Simulation summary

formula, symmetry, case, method, remark, result, experiment
rhombohedral AuSbTe2, "R3m, no. 160", -, PET-MAD-S 1.6 (machine-learned potential), -, "elastic tensor component C44 22.86 GPa; ν_H 0.314; speed of sound (longitudinal, polycrystalline) 2.893 km/s; v_t (polycrystal) 1.506 km/s; Debye temperature derived from elastic moduli 166.1 K", -
ZrO2, P42/nmc, "(100) surface, 9.0 Å film", HSE06, -, "computed direct gap E_g,dir 4.597 eV", "ZrO2 (tetragonal, P42/nmc): smallest direct gap = 5.87 eV (film, nanostructure, 5 nm layers in Al2O3 nanolaminate, Al2O3 absorption subtracted, optical transmission and reflection)"
tetragonal PtBi2, "I4/mmm, no. 139", -, MACE-MPA-0 (machine-learned potential), -, E_f -0.14 eV atom⁻¹, -
trigonal GaAlAs2, "P3m1, no. 156", "neutral vacancy on the arsenic sublattice (site 1 of 6), 48-atom cell, from the pure elements", PBEsol, -, formation energy E_f 3.55 eV, -
rhombohedral Mg2SSe, "R-3m, no. 166", -, MACE-MPA-0 (machine-learned potential), -, volume 19.2 A^3/atom, -
LuSe, -, "(110) film, about 10 Å thick, with Pb for the outermost Lu", PBEsol, -, vacuum work function 3.24 eV, -
zinc-blende CdS, F-43m, -, LDA, -, optical anisotropy Δn (n_e − n_o) 0.000, CdS (P63mc): size of the birefringence = 0.03 (single crystal)
monoclinic Co2PdNiGe4, "Pm, no. 6", "substitutional copper impurity at the cobalt site (6-fold site), 25% Cu", PBEsol, -, density of electronic states g(E) within roughly 0.4 eV on either side of the Fermi level 0.359 states/eV per atom, -
Sr, -, "film, in (10-10) orientation,, about 7 Å thick", vdW-DF2, -, density of electronic states g(E) within roughly 0.2 eV on either side of the Fermi level 0.799 states/eV per atom, -
rock salt VC(0 0 1), "Fm-3m, no. 225", 18.5 Å film, revPBE, -, density of electronic states g(E) within roughly 0.2 eV on either side of the Fermi level 0.544 states/eV per atom, -
hexagonal BaFe2Al9, "P6/mmm, no. 191", -, vdW-DF-C09, doubtful, density of electronic states g(E) within roughly 0.4 eV on either side of the Fermi level 0.519 states/eV per atom, -
orthorhombic W3GeSi5, "Fmm2, no. 42", -, r2SCAN, -, density of electronic states g(E) within roughly 0.4 eV on either side of the Fermi level 0.111 states/eV per atom, -
romarchite (SnO), -, -, PBE+D3(BJ), -, volume 17.5 A^3/atom, "volume = 18.13 Å³/atom (296 K, diffraction)"
monoclinic TiGe2O6(0 0 1), "C2, no. 5", 11.6 Å film, PBEsol, -, electron affinity 4.80 eV, -
orthorhombic BaZn2As2(0 1 0), "Pnma, no. 62", 8.4 Å film, revPBE+D3(BJ), doubtful: it includes the strain energy of another functional's geometry, surface energy γ 0.99 J m-2, -
SrAlGe, P-6m2, "neutral Al-on-Ge antisite, 24-atom cell", LDA, -, density of electronic states g(E) within roughly 0.4 eV on either side of the Fermi level 0.398 states/eV per atom, -
TaNbC2, R-3m, "(11-20) surface, 6.3 Å film", PBE, doubtful: it includes the strain energy of another functional's geometry, surface energy γ 3.26 J m-2, -
Sc4AlInN6, Cmmm, "(010) surface, 13.4 Å film", RPBE, -, VBM depth below vacuum 3.63 eV, -
monoclinic TiSn2Se6, "C2/m, no. 12", -, r2SCAN, -, density of electronic states g(E) within roughly 0.2 eV on either side of the Fermi level 0.205 states/eV per atom, -
monoclinic SnGe3(0 0 1), "C2/m, no. 12", "14.3 Å film, hydrogen-capped", PBE+D3(BJ), -, density of electronic states g(E) within roughly 0.2 eV on either side of the Fermi level 0.029 states/eV per atom, -
rhombohedral Sb2Te3, "R-3m, no. 166", "substitutional bismuth impurity at the tellurium site (3-fold site), 1 in 21", revTPSS, doubtful: it includes the strain energy of another functional's geometry, ΔE_sub 0.48 eV, -
orthorhombic Ag12Sn3Sb, "Pmm2, no. 25", "substitutional magnesium impurity at the silver site (site 3 of 8), 8.33% Mg", r2SCAN, -, density of electronic states g(E) within roughly 0.4 eV on either side of the Fermi level 0.242 states/eV per atom, -
rhombohedral La2BiAlO6, "R-3, no. 148", -, SevenNet-0 (machine-learned potential), -, E_f -2.73 eV atom⁻¹, -
orthorhombic Si2CN4(1 0 0), "Aea2, no. 41", 13.8 Å film, LDA, -, computed electronic band gap 3.65 eV, -